| Compound | Symmetry | System | Method | Remark | Result | expt. |
|---|---|---|---|---|---|---|
| Mg2Hf2Ti | I4/mmm | - | MACE-MPA-0 (machine-learned potential) | - | bulk modulus B$_{0}$ 66 GPa | - |
| HfFeIrGa | F-43m | - | PBEsol | - | bulk modulus B$_{0}$ 220 GPa | - |
| Sc$_{2}$Ru$_{3}$Sn | P-3m1 | - | PBEsol | without LO-TO splitting | highest optical phonon frequency at Γ 261 cm⁻¹ | - |
| MgHgO$_{2}$ | R-3m | - | PBEsol | without LO-TO splitting | highest optical phonon frequency at Γ 665 cm⁻¹ | - |
| monoclinic ordered ZnS<sub>0.25</sub>Se<sub>0.25</sub>Te<sub>0.5</sub> | Cm | - | Stillinger-Weber (force field) | without LO-TO splitting | highest optical phonon frequency at Γ 408 cm⁻¹ | - |
| TiSi$_{3}$O$_{8}$ | Cmmm | - | r2SCAN | - | D$_{calc}$ 4.269 g/cm³; average nearest-neighbor distance 1.788 Å; a 6.012 Å; unit-cell parameter b 6.115 Å; c-axis lattice parameter 5.504 Å; mean distance d$_{avg}$ of the 6 nearest atoms from the Ti site 1.920 Å | - |
| rock-salt TaC | Fm-3m | +1.6% biaxial strain in the (110) plane | N12 | - | volume per atom 10.9 Å³/atom | unstrained TaC (Fm-3m): volume 11.04 Å³/atom (diffraction) |
| W$_{2}$Ta | Cmmm | - | PBEsol | - | calculated energy band gap 0.00 eV | - |
| NiAuSn | I4/mmm | - | PBEsol+DMFT | - | largest lasting magnetic moment of any d shell in the paramagnetic regime 0.116 μB; highest instantaneous on-site magnetic moment of the d electrons 0.968 μB; effective mass enhancement 1.368 | - |
| LaNiPdAs$_{2}$ | I-4m2 | under biaxial strain of +1.5% in the (110) plane | r2SCAN | without LO-TO splitting | highest optical phonon frequency at Γ 219 cm⁻¹ | - |
| Ga$_{2}$SeS$_{2}$ | Cm | - | HSE06 | - | volume per atom 25.7 Å³/atom | - |
| KIF$_{2}$ | P6$_{3}$/mmc | - | LDA+SOC | - | lowest optical phonon frequency at Γ (imaginary shown as negative) -39.63 cm⁻¹ | - |
| Co2HfSi2 | I4/mmm | +2.4% shear strain between [100] and [001] | LDA (VWN) | - | density of states within about 0.2 eV of the Fermi energy 0.524 states/eV per atom | - |
| SrNa6F8 | R-3 | on the lattice of SrAg6F8 | r2SCAN+D3(BJ) | - | average high-frequency dielectric constant 1.819; static refractive index n(0) averaged over directions 1.349; birefringence (n$_{e}$ − n$_{o}$) 0.010 | - |
| Zr2N | Pnnm | - | MS0 | - | volume per atom 16.1 Å³/atom | - |
| In4GaP3As2 | R3m | -1.5% uniaxial strain along [11-20] | MACE-MPA-0 (machine-learned potential) | - | lowest optical phonon frequency at Γ (imaginary shown as negative) 33.11 cm⁻¹ | - |